Calculated properties

| crystal | symmetry | method | result | lab value |
|---|---|---|---|---|
| B2 RuSc | - | HSEsol | volume 16 A^3/atom | volume = 16.43 Å³/atom (diffraction) |
| barium hexaferrite (Fe12BaO19) | - | r2SCANh | magnetization M 0.6 μ_B/atom | saturation moment per atom = 0.625 μB (M-type hexaferrite, low temperature) |
| rutile CrO2 | P42/mnm | rVV10 | formation energy per atom -2.1 eV per atom | formation enthalpy = -582.8 kJ/mol (298 K) |
| tetragonal CsO2 | - | revTPSS | computed minimum direct band gap 0.32 eV | - |